Computed values

* hexagonal CdS (10-10), thickness t = 14.6 Å: DFT (PBE) surface formation energy 0.32 J m-2
* TaNbC2 in P-6m2: DFT (PBE) bulk elastic modulus 281 GPa
* MgNSe3 in R-3, substitutional O on the N site (O_N), x_O = 25%: vdW-DF-cx DOS near EF (about ±0.4 eV) 0.208 states/eV per atom
* Sc2AlIn3N6 (010) in C2/m, thickness t = 9.5 Å: r2SCAN meta-GGA VBM depth below vacuum 4.09 eV
* LaNiBN in P4/nmm: DFT (PBEsol) atomic volume 12.8 Å³/atom [experiment: volume = 13.29 Å³/atom (diffraction)]
* Mo3WSi8 in Immm: PET-MAD-S 1.6 (machine-learned potential) Hill-averaged shear modulus GH 179.2 GPa, modulus of elasticity (Hill average) 410.4 GPa, Poisson's ratio from the Hill-averaged bulk and shear moduli 0.145, polycrystalline longitudinal elastic wave velocity vl 7.716 km/s, polycrystalline transverse sound velocity 4.971 km/s, Debye temperature (elastic) 686.0 K
* HgZnO2 in Cmmm: DFT (PBE) E_f -0.78 eV per atom
* InGa2Al3N6 in P3m1, substitutional Cd on the Ga site (Cd_Ga) (site 2 of 2), 1-in-6 replacement: DFT (PBE) lattice parameter along the a axis 3.238 Å, unit cell dimension c 15.97 Å, average nearest-neighbor distance at the 4-coordinate dopant site 2.221 Å, volumetric strain based on volume per atom 1.878 %
* Ta3Mo2 in Fmmm: MACE-MPA-0 (machine-learned potential) atomic volume 17.2 Å³/atom
* HfTiSi2 (010) in Pmc21, thickness t = 5.1 Å: DFT-LDA (remark: doubtful: it includes the strain energy of another functional's geometry) surface formation energy 2.84 J m-2
* WHfMo2S5Se3 in Pm: DFT-LDA (remark: doubtful: it includes the strain energy of another functional's geometry) E_f -0.98 eV per atom
* VPt2Se6 in C2/m, 2D sheet, 2-layer-thick film: DFT (PBE) (remark: doubtful: the cells may differ in a second way, such as a distortion that only some of them made, so their differences needn't come from the stated change) VBM depth below vacuum 5.02 eV